Computed values

Au2Pt3Ti in Cmmm
functional: HISS+SOC
volume: 15.6 Å³ per atom

Ti3Te4 in R-3, (0001) biaxial strain, ε = +2%
functional: HSE06
volume: 28.6 Å³ per atom

LuSF in P4/nmm
functional: B3PW91
volume: 15.6 Å³ per atom
experiment: LuSF (R-3m): volume = 18.72 Å³/atom (diffraction)

B3Al5As3Sb5 in R3m
functional: PET-MAD-S 1.6 (machine-learned potential)
volume: 22.8 Å³ per atom

Ru4La2GeSb3 in P-4m2
functional: r²SCAN
volume: 21.0 Å³ per atom

Li2TlGaSe4 in Fmm2
functional: PBEsol
volume: 24.6 Å³ per atom

cupric fluoride in P42/mnm
functional: r²SCAN
volume: 11.0 Å³ per atom
experiment: CuF2 (P21/c): volume = 11.45 Å³/atom (diffraction)

hafnium orthosilicate in Cmmm
functional: PET-OMat-S (machine-learned potential)
volume: 10.3 Å³ per atom
experiment: HfSiO4 (I41/amd): volume = 10.73 Å³/atom (diffraction)